DFT results

## chi-WCo3, uniaxially strained by -3% along [0001]
PET-OMat-S (machine-learned potential) results
energy relative to the unstrained cell: 14.95 meV/atom
uniaxial stress, positive in tension: -14.14 GPa

## ZnCdHg2SeTe3 (Pmm2)
Stillinger-Weber (force field) results
volume: 30.8 Å³/atom

## D022 VNi3 (I4/mmm)
PBEsol results
volume: 10.8 Å³/atom
experiment: volume = 11.14 Å³/atom (diffraction)

## Ba3CaBiTe2Br (Immm)
PET-OMat-S (machine-learned potential) results
volume: 41.7 Å³/atom